DFT results

Task: estimate the MACE-MPA-0 (machine-learned potential) result for Sn2AlLiO6 [R3, rhombohedral].
Answer: compression modulus 143 GPa

Q: What does DFT (PBE) give for CdSrPCl [Pmm2, orthorhombic] (on the lattice of CaCdPCl)?
A: The compression modulus is 54 GPa.

Task: estimate the DFT (PBEsol) result for LaPd2Ge3 [P6/mmm].
Answer: compression modulus 111 GPa

Task: estimate the PET-MAD-S 1.6 (machine-learned potential) result for PbSi4C5 [I-4, tetragonal].
Answer: compression modulus 197 GPa

In experiments on FePd3 (atomically ordered cubic (Cu3Au type), Pm-3m), the bulk modulus is 183 GPa (high-pressure powder neutron diffraction).
Task: estimate the DFT (PBE) result for FePd3 [Pm-3m, cubic] (on the lattice of Ni3Fe).
Answer: compression modulus 591 GPa

Q: What does PET-OMat-S (machine-learned potential) give for Ni2CoCu [R-3m, rhombohedral]?
A: The compression modulus is 181 GPa.

Q: What does GFN1-xTB (tight binding) give for B3N2P [Cm, monoclinic]?
A: The compression modulus is 174 GPa.

Task: estimate the PET-OMat-S (machine-learned potential) result for FeZnLaO4 [R3m, rhombohedral].
Answer: compression modulus 125 GPa

Experimentally, InSb (zincblende, F-43m) has a bulk modulus of 47 GPa.
Task: estimate the r²SCAN+D3(BJ) result for wurtzite InSb.
Answer: compression modulus 44 GPa

Experiment gives AlP (F-43m) a bulk modulus of 95 GPa.
Task: estimate the PBE+D3(BJ) result for zinc-blende AlP [F-43m].
Answer: compression modulus 89 GPa

Task: estimate the DFT (PBE) result for vacancy-ordered double perovskite WCs2Cl6.
Answer: compression modulus 9 GPa

Experiment gives CeS (Fm-3m) a bulk modulus of 82 GPa (powder, isothermal, static compression).
Task: estimate the MS2 result for CeS [Fm-3m, cubic].
Answer: compression modulus 95 GPa

Measurements on LaB6 (Pm-3m) find a bulk modulus of 163.2 GPa (single crystal, 300 K, derived from measured elastic constants, sound velocity).
Task: estimate the DFT (PBEsol) result for LaB6 [Pm-3m, cubic].
Answer: compression modulus 181 GPa

Task: estimate the SevenNet-l3i5 (machine-learned potential) result for Pb2CGe [P-4m2, tetragonal].
Answer: compression modulus 46 GPa

Task: estimate the MACE-MPA-0 (machine-learned potential) result for Zn2CuMgO4 [Cm, monoclinic].
Answer: compression modulus 120 GPa

Q: What does PET-OMat-S (machine-learned potential) give for SnZnPAs [Pmm2, orthorhombic]?
A: The compression modulus is 59 GPa.

Q: What does PET-OMAD-S (machine-learned potential) give for ordered CdS0.5Se0.5 [P4/mmm, tetragonal]?
A: The compression modulus is 73 GPa.

Q: What does PET-OMat-S (machine-learned potential) give for Hg2CuTi-type CoTi2Si?
A: The compression modulus is 154 GPa.

Task: estimate the PET-MAD-S 1.6 (machine-learned potential) result for Pd2SnLa [P4/mmm, tetragonal].
Answer: compression modulus 82 GPa

Q: What does DFT (PBEsol) give for Ni3Sc [Pm-3m, cubic]?
A: The compression modulus is 165 GPa.

Q: What does DFT (PBEsol) give for Al2BiLuO6 [Fm-3m, cubic]?
A: The compression modulus is 213 GPa.

Task: estimate the SevenNet-l3i5 (machine-learned potential) result for TiPbO2Te [P4/mmm, tetragonal].
Answer: compression modulus 95 GPa

Task: estimate the DFT (PBEsol) result for MgCdZn2O4 [Pm].
Answer: compression modulus 126 GPa

Q: What does DFT (PBEsol) give for InAl2N3 [P3m1] (on the lattice of GaAl2N3)?
A: The compression modulus is 268 GPa.